Computed values

## TiCrIr6 intermetallic (P4/mmm, tetragonal)
LDA results
mean atomic volume: 13.5 Å^3/atom

## GdCuSi (gadolinium copper silicide) (P63/mmc, hexagonal), biaxially strained by -3% in the (10-10) plane
MACE-MPA-0 (machine-learned potential) results
mean atomic volume: 18.4 Å^3/atom

## Co2Cu3In5 (P3m1), at 16 GPa
r²SCAN results
mean atomic volume: 15.3 Å^3/atom

## Ca2Zr2N5 (calcium zirconium nitride) (P4/mmm, tetragonal)
r²SCAN results
mean atomic volume: 15.4 Å^3/atom

## RuO2 (C2/m), -0.5% biaxial strain in the (001) plane
GFN1-xTB (tight binding) results
mean atomic volume: 11.1 Å^3/atom
measured: unstrained RuO2 (P42/mnm): volume 10.45 Å³/atom (diffraction)

## Y2Pt4ZnGa3 intermetallic (P-4m2, tetragonal)
r²SCAN results
mean atomic volume: 18.2 Å^3/atom

## Ir2I5Br (Cm, monoclinic)
LDA results
mean atomic volume: 30.2 Å^3/atom

## SrB6 (Pm-3m)
PET-OMat-S (machine-learned potential) results
mean atomic volume: 10.5 Å^3/atom